DFT results

crystal & space group & case & functional & remark & result & expt. \\
\hline
fcc silver & - & - & EAM (force field) & - & average volume per atom 17.1 Å³/atom & volume = 17.05 Å³/atom (293 K, diffraction) \\
Sc2GaN3 & P-3m1 & - & LDA & without LO-TO splitting & highest Γ-point phonon frequency 666 cm^-1 & - \\
AlB$_{7}$P$_{8}$ & Pmm2 & - & optB88-vdW & - & hole effective mass m$_{h}$* harmonically averaged over directions 0.462 m0 & - \\
cubic strontium fluoride & Fm$\bar{3}$m & (110) in-plane biaxial strain of +2.4% & AM05 & - & ΔE vs. the undeformed cell 6.475 meV/atom; ⟨σ$_{∥}$⟩ (tension positive) 2.610 GPa & - \\